Task: estimate the r2SCAN+rVV10 result for BeWH4CO4 [P63mc].
Answer: EST (hole) 0.30 eV and STH level depth 0.90 eV

Task: estimate the HSE06+D3 result for Sr5Bi2S8 [C2/m].
Answer: calculated bandgap 2.9 eV

Q: What does HSEsol give for YInNHS2 [R-3m]?
A: The calculated bandgap is 3.1 eV.

Task: estimate the r2SCAN+rVV10 result for KSc3S5 [Pnma].
Answer: mean atomic volume 23 Å³/atom

Task: estimate the r²SCAN result for the (10-14) surface of Ba2SrMgTa2O9 [P63/mmc].
Answer: specific surface energy 1.1 J/m^2

Q: What does r²SCAN give for the (100) surface of ScGa3O6 [P21/m]?
A: The VBM depth below vacuum is 6.7 eV.

Q: What does SCAN give for Mg7Be16N15 [P-1]?
A: The calculated bandgap is 1.6 eV.

Task: estimate the r²SCAN result for Hf2ZrPbB5 [Cmmm].
Answer: net magnetic moment μ 0.0 μ_B/atom

Q: What does r²SCAN give for CsHf3N4 [P63/mmc]?
A: The density ρ is 10.50 g/cm^3, the formation energy with respect to competing phases is 87 meV atom⁻¹, the cohesive energy (E_coh) is 6.42 eV per atom and the DOS at EF is 0.18 per eV per atom.

Task: estimate the r2SCAN+rVV10 result for yttrium metaborate [P-1].
Answer: mean atomic volume 10 Å³/atom

Task: estimate the HSE06 result for potassium ethanedioate [Pbam].
Answer: calculated bandgap 4.4 eV

Task: estimate the r²SCAN result for K3BiO3 [I-43m].
Answer: mean atomic volume 22 Å³/atom

Q: What does r²SCAN give for La23MoO24(O2)12 [Pm]?
A: The formation energy per atom is -3.0 eV per atom.

Q: What does r²SCAN give for FeB-type NdPt?
A: The formation energy per atom is -1.3 eV per atom.
As measured, it has a formation enthalpy of -208.8 kJ/mol (direct synthesis calorimetry at 1477 K).

Q: What does r²SCAN give for Mg6In2N [P4/mmm]?
A: The density ρ is 3.79 g/cm^3, the formation energy with respect to competing phases is 37 meV atom⁻¹, the cohesive energy (E_coh) is 2.52 eV per atom and the DOS at EF is 0.29 per eV per atom.

Q: What does r²SCAN give for CsK2Nb3O9 [P4mm]?
A: The formation energy per atom is -2.7 eV per atom.